Calculated properties

In experiments on YNi2B2C (I4/mmm), the C11 is 284 GPa (300 K, time of flight), the C12 is 157 GPa (single crystal, 300 K, resonant ultrasound spectroscopy) and the C13 is 125 GPa (300 K, ultrasound). Calculations on yttrium nickel borocarbide (YNi2B2C) (space group I4/mmm, tetragonal) with vdW-DF-cx yield an isotropic shear modulus of 77.6 GPa, an isotropic Young's modulus of 206 GPa, an isotropic Poisson's ratio of 0.325, an elastic constant C11 of 296 GPa, an elastic constant C12 of 150 GPa and an elastic constant C13 of 148 GPa.

As measured, NaBa4Sb3O12 (Im-3m) has a = 8.221 Å (cubic). With r²SCAN+D3, we obtain for NaBa4Sb3O12 (space group Im-3m, cubic) a lattice constant a of 8.269 Å.

With HSE06 hybrid DFT, we obtain for cubic Laves phase HfCo2 a spin moment of Hf of 0.33 μB and a spin moment of Co of 2.02 μB.

As measured, MnWO4 (P2/c) has an electronic permittivity of 5.59 (monoclinic wolframite-type, single crystal, along a, 10 K, polarized infrared reflectivity). Calculations on manganese tungstate (MnWO4) (space group P2/c, monoclinic) with DFT-LDA yield an electronic permittivity of 14.3.

When Ba3NiTa2O9 (P-3m1) is measured, the volume is 13.53 Å³/atom (diffraction). Calculations on barium nickel tantalate (Ba3NiTa2O9) (space group P-3m1, trigonal) with PBE0 yield a volume of 14 Å³ per atom.

With r2SCAN meta-GGA, we obtain for high-temperature Ru2Ge3 a cohesive energy of 5.16 eV per atom.

Experiment gives CoSb2O6 (P42/mnm) a volume of 11.14 Å³/atom (diffraction). With HSE06+D3, we obtain for cobalt antimonate (CoSb2O6) (space group P42/mnm, tetragonal) (remark: D3 may have made this false) a volume of 11 Å³ per atom.

As measured, La2Zr2O7 (Fd-3m) has a formation enthalpy of -4102 kJ/mol (powder, 298 K, high-temperature oxide melt drop solution calorimetry). With DFT-LDA, we obtain for pyrochlore-type lanthanum zirconate a formation energy of -3.8 eV per atom.

Calculations on CsGdZnTe3 (space group Cmcm) with r²SCAN+rVV10 yield a cohesive energy of 3.67 eV per atom.

Experiment gives Zr (P63/mmc) a longitudinal speed of sound of 4650 m/s (hexagonal, 298 K), a transverse speed of sound of 2.25 km/s (polycrystal, 293 K) and a Debye temperature of 291 K (α (hcp)). Calculations on α-zirconium with MS2 yield a longitudinal speed of sound of 4.86 km/s, a transverse speed of sound of 2.57 km/s and a Debye temperature of 299 K.

Measurements on LaSi2 (I41/amd) find a formation enthalpy of -44.4 kcal/mol (298 K). With r2SCAN meta-GGA, we obtain for α-ThSi2-type lanthanum disilicide (space group I41/amd, tetragonal) a formation energy of -0.7 eV per atom.

When K3SbS4 (Cmc21) is measured, a = 10.731, b = 11.279, c = 7.709 Å (powder, 295 K, synchrotron X-ray diffraction, on the paper's own axes). Calculations on potassium thioantimonate (K3SbS4) (space group Cmc21, orthorhombic) with vdW-DF-cx yield a lattice constant a of 10.596 Å, a lattice constant b of 11.231 Å and a lattice constant c of 7.658 Å.